Task: estimate the PET-OMAD-S+D3(BJ) (machine-learned potential) result for a neutral P-on-As antisite (next to 4 In) in In7AlP4As4 (space group Cmm2) (32-atom cell, from the pure elements).
Answer: formation energy E_f -0.07 eV

Task: estimate the MGGAC result for a Te-for-Br substitution (Te_Br) in a sheet of CuC2NH2Br (25% Te) (remark: doubtful).
Answer: conduction band minimum below the vacuum level 4.35 eV

Task: estimate the MACE-MPA-0 (machine-learned potential) result for Au1 Ba1 Pd2 (space group R-3m).
Answer: atomic volume 25.8 Å3/atom

Task: estimate the DFT-PBEsol result for a (1 0 1)-oriented B1 Pt2 Rh4 Sc2 surface (space group I4/mmm) (18.4 Å film).
Answer: work function Φ 4.98 eV

Task: estimate the PET-OMat-S (machine-learned potential) result for Au1 In1 Sn1 (space group F-43m).
Answer: bulk modulus 51 GPa

Q: What does hybrid DFT (HSE06) give for a (0 1 0)-oriented Ba1 O3 Pd1 surface (space group C2/m) (8.4 Å film)?
A: The surface energy is 0.74 J/m^2.

Task: estimate the hybrid DFT (HSE06) result for Ba1 S3 Se3 Ta2 (space group Cm) (remark: doubtful).
Answer: directionally averaged hole effective mass (harmonic mean) 0.825 mₑ

Task: estimate the PBEsol+DMFT result for a neutral P monovacancy (V_P) (next to 6 Co and 3 Sc) in Co1 P1 Sc1 (space group P31m) (27-atom cell).
Answer: highest long-lived on-site d-electron moment in the paramagnetic (PM) phase 0.513 μ_B and max. d-shell μ_inst 1.465 μ_B

Q: What does DFT (r2SCAN) give for a neutral P monovacancy (V_P) (next to 3 Cu) in Cu1 Ni1 P2 Sr2 (space group P-6m2) (24-atom cell)?
A: The average displacement of first-nearest-neighbor atoms away from the defect site is 0.315 Å and the maximum displacement of a host atom from its unrelaxed position is 0.315 Å.

Task: estimate the hybrid DFT (HSE06) result for a (0 1 0)-oriented Mn2 S4 Ti1 surface (space group Cm) (8.0 Å film) (remark: doubtful: it includes the strain energy of another functional's geometry).
Answer: surface energy 0.13 J/m^2

Task: estimate the DFT (r2SCAN) result for ordered Al0.8In0.2P0.6Sb0.4 (space group Imm2).
Answer: E_form -0.44 eV/atom

Task: estimate the PBE0 result for Hg substituting for Cd in MgCd3Zn2O6 (space group R3) (1 in 12).
Answer: calculated max. energy gap near E_F 2.335 eV and calculated ε(lowest unoccupied) − ε(highest occupied) 2.335 eV

Task: estimate the hybrid DFT (HSE06) result for a (11-20)-oriented La1 Rb1 Se2 surface (space group R-3m) (17.6 Å film).
Answer: calculated smallest direct gap 2.756 eV

Q: What does bond-order (force field) give for cadmium(II) telluride (space group C2)?
A: The atomic volume is 30.3 Å3/atom.
As measured, CdTe (F-43m) has a volume of 34.01 Å³/atom (diffraction).

Task: estimate the TASK result for Fe substituting for In in delafossite CuInO2 (space group R-3m) (1 in 7).
Answer: calculated max. energy gap near E_F 0.994 eV and calculated ε(lowest unoccupied) − ε(highest occupied) 0.994 eV

Q: What does vdW-DF-C09 give for Mg11 Pt1 Sr1 (space group C2/m)?
A: The density of states N(E) averaged over approximately E_F ± 0.4 eV is 0.486 states/eV per atom.